{"formula": "cubic Cs2SiH6", "sg": "Fm-3m", "case": "[001] axis strained uniaxially by -2%", "xc": "DFT-LDA", "volume [Å³ per atom]": 15.2}
{"formula": "hexagonal InRhU", "sg": "P-62m", "xc": "MS0", "density of states within about 0.2 eV of the Fermi level [states/eV per atom]": 1.308, "spin polarisation near the Fermi level [%]": 43.99, "largest spin moment on one atom [μB]": 1.920}
{"formula": "triclinic C22H18O2", "sg": "P-1", "case": "under 1 GPa", "xc": "HSE06+D3(BJ)", "remark": "doubtful: the cell isn't fully relaxed", "mean electron mass [electron masses]": 8.34}
{"formula": "monoclinic Bi2Pt", "sg": "C2/m", "xc": "HSE06 hybrid DFT", "computed band gap [eV]": 0.00, "experimental value": "Bi2Pt (Pa-3): band gap 0 eV (a metal, no gap)"}